* Y6In3O2 in I4/mmm, +1.6% biaxial strain in the (001) plane: r²SCAN DOS near E_F (about ±0.4 eV) 0.458 states/eV per atom, strain energy 4.459 meV atom⁻¹, average in-plane stress (tensile positive) 1.886 GPa
* MgCd2Te3 in P3m1: r²SCAN hole effective mass (harmonic mean over directions) 0.285 m₀
* inverse Heusler Fe2CoSi in F-43m, +3% biaxial strain in the (001) plane: HSE12s (remark: doubtful: the run may have ended in a false, metastable or unconverged electronic or spin state) magnetic moment per atom 1.9 μB/atom; vs observed: unstrained Fe2CoSi (F-43m): saturation moment per atom = 1.22 μB (polycrystal, 5 K, SQUID magnetometry at 5 T)
* Ta2Se3 in P21/m, +0.75% biaxial strain in the (100) plane: r²SCAN DOS near E_F (about ±0.2 eV) 0.409 states/eV per atom, strain energy 1.106 meV atom⁻¹, average in-plane stress (tensile positive) 1.107 GPa
* PdNiSi2 in P21/m, at 6 GPa: r²SCAN V/N 13 A^3/atom
* KTlZn2P2 in P-3m1: r2SCAN-L electron band mass 0.39 m₀
* cubic CaSiO3 perovskite in Pm-3m, at 9 GPa: HSE electron band mass 0.40 m₀
* Nb3Mo2Rh in Cmmm: SOGGA DOS near E_F (about ±0.4 eV) 0.713 states/eV per atom
* PbRuO3 in P21/m, at 6 GPa: r2SCAN+D3(BJ) hole effective mass (harmonic mean over directions) 0.460 m₀
* Sc3IrO6 in R-3, -1% biaxial strain in the (0001) plane: r²SCAN a-axis lattice constant 8.791 Å, lattice constant c 10.53 Å, mass density 5.979 g cm⁻³, mean nearest-neighbor separation 2.069 Å, shortest Ir nearest-neighbour distance 2.056 Å, longest Ir–X distance (X = first-shell neighbor) 2.089 Å
* SmCo3B2 in P6/mmm: OFR2 DOS near E_F (about ±0.2 eV) 1.046 states/eV per atom, spin polarization around the Fermi energy 66.39 %, max. atomic spin moment m_s 5.073 μB
* CIN in R3m, at 1 GPa: rVV10 electron band mass 0.89 m₀
* Pd2AgSn6 in C2/m: r²SCAN mass density 8.294 g cm⁻³, mean nearest-neighbor separation 2.780 Å, unit-cell parameter b 4.306 Å, lattice constant c 9.159 Å, angle between the a and c axes of the conventional cell 126.1 deg, average distance from the Pd site to its 9 nearest neighbors 2.850 Å
* Zr6NiGa2 in P-62m: SevenNet-l3i5 (machine-learned potential) E_form -0.4 eV atom⁻¹
* Fe3CoPd2Ni6 in P4mm, +1% biaxial strain in the (110) plane: r²SCAN strain component in the direction normal to (110) -0.639 %
* NbCo4Al5 in P4/mmm: r²SCAN DOS near E_F (about ±0.2 eV) 0.463 states/eV per atom